DFT results

antifluorite Li<sub>2</sub>Te, at 0.5 GPa by TASK -> calculated band gap 4.01 eV
KTaO<sub>3</sub> [No. 221], started as P4/mbm by HSE06@PBE -> calculated band gap 3.92 eV [experiment: band gap 3.6 eV (powder, diffuse reflectance absorption spectroscopy)]
ordered Ge<sub>0.4</sub>Sn<sub>0.6</sub> [No. 166] by AM05 -> calculated band gap 0.00 eV
zinc-blende CdS, +1% uniaxial strain along [001] by PBEsol -> calculated band gap 0.99 eV [experiment: unstrained CdS (sphalerite, F-43m): band gap 2.4 eV]
TaCrP<sub>8</sub> [No. 5], -2% biaxial strain in the (001) plane by PBEsol -> calculated band gap 0.00 eV
ordered In<sub>0.5</sub>Ga<sub>0.5</sub>S<sub>0.5</sub>Se<sub>0.5</sub> [No. 156] by HSE06@PBE -> calculated band gap 1.39 eV
Ge2BiSb3Se8 [C222] by revPBE -> calculated band gap 0.00 eV
AgCuIn [I4mm], -0.5% uniaxial strain along [001] by PBEsol -> calculated band gap 0.00 eV
AgIn<sub>3</sub>As<sub>2</sub>Se<sub>2</sub> [No. 115] by LDA+SOC -> calculated band gap 0.00 eV
B<sub>2</sub>NP [No. 160], +2% biaxial strain in the (0001) plane by GW (G0W0 from PBE) -> calculated band gap 1.54 eV
AgPO<sub>3</sub> [No. 160] by GW (G0W0 from PBEsol) -> calculated band gap 3.17 eV
Hf2Ti2CN3 [R3m] by AM05 -> calculated band gap 0.00 eV